[PBEsol] AuCu (C2/m, No. 12): volume = 14.2 Å^3/atom [experiment: AuCu (P4/mmm): volume = 14.39 Å³/atom (diffraction)]
[r2SCAN] MoPt (P4/mmm): volume = 15.1 Å^3/atom